Computed values

In2Ga6Te3Se5 (space group #156), under 2 GPa pressure
functional: vdW-DF-cx
mean atomic volume: 26.9 Å³ per atom

Ga3AlAs2Bi2 (space group #6), biaxial ε_∥ = +2%, (001) plane
functional: PET-MAD-S 1.6 (machine-learned potential)
mean atomic volume: 28.1 Å³ per atom

monoclinic cobalt monogermanide
functional: LDA
mean atomic volume: 12.5 Å³ per atom

Li4CaB2O6 (space group Pnnm), -1.5% biaxial strain in the (100) plane
functional: PBE
mean atomic volume: 10.1 Å³ per atom

NaLaTi2O6 (sodium lanthanum titanate) (space group #65)
functional: PBE
mean atomic volume: 11.9 Å³ per atom

La2Sb2TeSe (space group #11), under 3 GPa pressure
functional: CHGNet 0.3.0 (machine-learned potential)
mean atomic volume: 28.8 Å³ per atom

SrVAs2 (space group #14)
functional: PET-OMat-S (machine-learned potential)
mean atomic volume: 27.4 Å³ per atom

Ni8GeSi3 (space group #6)
functional: PET-OMat-S (machine-learned potential)
mean atomic volume: 11.2 Å³ per atom

TaNBr (space group #164)
functional: LDA
mean atomic volume: 16.8 Å³ per atom

Ba2ZrSnO6 (space group #123), uniaxial [110] strain of +1%
functional: MACE-MPA-0 (machine-learned potential)
mean atomic volume: 15.1 Å³ per atom

NaHF2 (sodium bifluoride) (space group #166), uniaxial [0001] strain of -1.2%
functional: PBE+D3(BJ)
mean atomic volume: 12.3 Å³ per atom
measured: unstrained NaHF2 (R-3m): volume = 11.98 Å³/atom (diffraction)

YScN2 (space group #12), R-3m ordered phase
functional: PET-OMat-S (machine-learned potential)
mean atomic volume: 13.1 Å³ per atom

TaW2 (space group #69), biaxial ε_∥ = -0.75%, (001) plane
functional: PBE
mean atomic volume: 16.6 Å³ per atom

ZrS2 (zirconium disulfide) (space group #141)
functional: PET-MAD-S 1.6 (machine-learned potential)
mean atomic volume: 24.0 Å³ per atom

RuNbO4 (space group #14)
functional: PBE
mean atomic volume: 11.1 Å³ per atom

K2GdNb5O15 (space group Cmmm)
functional: PBE+U
mean atomic volume: 14.1 Å³ per atom

La3FeAl2O9 (space group #123), under 4 GPa pressure
functional: PBEsol
mean atomic volume: 10.7 Å³ per atom

α-tin
functional: r2SCAN+D3(BJ)
mean atomic volume: 34.7 Å³ per atom
measured: volume = 34.19 Å³/atom (diffraction)

Fe3Nb3Si5Ge (space group #71)
functional: PBE
mean atomic volume: 13.5 Å³ per atom

WZ indium arsenide
functional: PBE
mean atomic volume: 29.6 Å³ per atom
measured: InAs (F-43m): volume = 27.79 Å³/atom (diffraction)

HfSiO4 (hafnium silicate) (space group #65), uniaxial [001] strain of -1.5%
functional: PET-OMat-S (machine-learned potential)
mean atomic volume: 10.3 Å³ per atom
measured: unstrained HfSiO4 (I41/amd): volume = 10.73 Å³/atom (diffraction)

Ca2AgGa (space group Amm2)
functional: PET-MAD-S 1.6 (machine-learned potential)
mean atomic volume: 26.9 Å³ per atom

Ag2CdPb (space group #225)
functional: r2SCAN
mean atomic volume: 21.5 Å³ per atom

rutile tin dioxide
functional: PW91
mean atomic volume: 13.0 Å³ per atom
measured: volume = 11.92 Å³/atom (diffraction)